First-principles data

CrMn3 (Pm-3m); PBEsol; density: 8.498 g cm⁻³; ⟨d_NN⟩: 2.465 Å; lattice parameter a: 3.486 Å; mean distance between the manganese site and the 12 closest atoms: 2.465 Å
CaGa2 (R-3m); MN15-L; electronic density of states near the Fermi level (within about 0.2 eV): 0.538 states/eV per atom; Fermi-surface average of v_F: 6.721 10⁵ m/s
kyanite (Al2SiO5) (P-1), -2.4% biaxial strain in the (100) plane; PBEsol; reciprocal of the direction-averaged inverse hole effective mass: 2.113 mₑ; strain energy per atom: 14.58 meV atom⁻¹; mean in-plane normal stress in the tension-positive convention: -10.43 GPa
NaAuSe (Cmme); r²SCAN; polycrystalline transverse sound velocity: 1.018 km s⁻¹; Debye temperature from elastic wave velocities: 115.0 K
CoPt3 (Cmmm); optPBE-vdW; electronic density of states near the Fermi level (within about 0.2 eV): 1.291 states/eV per atom; Fermi-surface average of v_F: 3.346 10⁵ m/s; spin polarization around the Fermi energy: -46.58 %; max. atomic spin moment m_s: 1.954 Bohr magnetons; atomic orbital magnetic moment (most magnetic element): 0.069 Bohr magnetons [measured: CoPt3 (Pm-3m): ordered moment 1.64 μB (for Co, polarized neutron diffraction)]
ScV2 (P6/mmm), +1% biaxial strain in the (0001) plane; PBEsol; volume per atom: 16 Å³/atom
Fe2Ga2Te5 (P-3m1); r2SCAN+rVV10 (remark: not the ground state); formation energy: -0.1 eV atom⁻¹
Sc2PAs (R-3m); PBEsol; volume per atom: 19 Å³/atom
Hf3S4Te2 (P3m1); r2SCAN+D3(BJ); density: 6.827 g cm⁻³; ⟨d_NN⟩: 2.610 Å; lattice parameter a: 3.720 Å; c: 18.65 Å; d_avg (Hf site to first-shell neighbours): 2.539 Å
cubic TiS2 (Fd-3m), +1.12% shear strain between [001] and [110]; HSE12s; calculated band gap: 0.3 eV [measured: unstrained TiS2 (P-3m1): band gap 0.2 eV (approximate, degenerate semiconductor)]
C5H10F6N2O4Se2 (P21/c), on the lattice of C5H10F6N2O4S2; HSE06+D3(BJ); calculated band gap: 5.6 eV
Y5ScNi2Zn4 (C2/m), +3% biaxial strain in the (001) plane; r²SCAN; volume per atom: 22 Å³/atom
Hg2Zn5S7 (I-4m2); optB88-vdW (remark: doubtful: it includes the strain energy of another functional's geometry); formation energy: -0.7 eV atom⁻¹
Au5Pd (P4/mmm); PET-OMat-S (machine-learned potential); elastic constant C44: 29.02 GPa; ν_VRH: 0.444; polycrystalline longitudinal sound velocity: 3.062 km s⁻¹; polycrystalline transverse sound velocity: 0.970 km s⁻¹; Debye temperature from elastic wave velocities: 126.7 K
MnFePt2Ni2 (P2); PBEsol; lattice parameter a: 4.417 Å; b-axis lattice constant: 2.660 Å; c: 6.343 Å; density: 13.79 g cm⁻³; ⟨d_NN⟩: 2.516 Å; angle β between the conventional lattice vectors a and c: 92.56 degrees
BeMnS2 (I-42d); PBEsol; absorption edge at α = 10 μm⁻¹: 1.893 eV; 589 nm reflectivity: 35.76 %; index of refraction n for 589 nm light: 3.622; optical extinction coefficient at a wavelength of 589 nm: 1.091; index of refraction n for 193 nm light: 2.332; optical extinction coefficient at a wavelength of 193 nm: 1.119
Y4Sb3Bi (Cmmm); PET-OMat-S (machine-learned potential); volume per atom: 30 Å³/atom
CdSnO2 (Pmm2), at 8 GPa; HSE06+D3; volume per atom: 15 Å³/atom
hcp Ni (P63/mmc); r2SCAN+SOC; net magnetization: 0.7 Bohr magnetons per atom [measured: Ni (Fm-3m): saturation moment per atom 0.6 μB (bulk)]
Ba3CaS4 (Pmma); GW (G₀W₀@r2SCAN); calculated band gap: 3.7 eV
C10H6S2 (P-1); r2SCAN+D3(BJ) (remark: doubtful); reciprocal of the direction-averaged inverse hole effective mass: 3.318 mₑ
In4NSb3 (I-42m); r²SCAN; elastic constant C44: 32.08 GPa; ν_VRH: 0.309; polycrystalline longitudinal sound velocity: 3.865 km s⁻¹; polycrystalline transverse sound velocity: 2.033 km s⁻¹; Debye temperature from elastic wave velocities: 220.4 K
Hg3CdS2Se2 (Cmm2), on the lattice of Hg3PbS2Se2; LAK (remark: doubtful: it relaxed to a cell whose proportions differ from the given one's by over 8%); calculated band gap: 0.3 eV
Hf6HgBi2 (P-62m); HSE06; formation energy: -0.2 eV atom⁻¹
Au5InS4 (P-1); PET-OMat-S (machine-learned potential); minimum optical phonon frequency ω_min at the Γ point (imaginary modes negative): 27.94 cm⁻¹
Lu2InGaC2O2 (P3m1); WC; CBM effective mass: 0.26 mₑ
RbLuTe2 (P63/mmc); LDA; calculated band gap: 1.0 eV
LiNbO3-type ZnGeO3; r²SCAN; median of the energy distribution of optical transitions: 10.30 eV
Ag7Cu (C2/m); r2SCAN+rVV10; volume per atom: 16 Å³/atom
Ba2RhPdSn4 (Amm2), +3% biaxial strain in the (100) plane, other dimensions held; r²SCAN; strain energy per atom: 16.42 meV atom⁻¹; mean in-plane normal stress in the tension-positive convention: 3.132 GPa
HfAl3C2N2 (C2/m); PET-OMat-S (machine-learned potential); bulk modulus B: 199 GPa
NiVO4 (Imma), +2.4% biaxial strain in the (001) plane; r²SCAN; largest Ni–ligand distance in the first coordination shell: 2.064 Å; strain perpendicular to the (001) plane: -1.181 %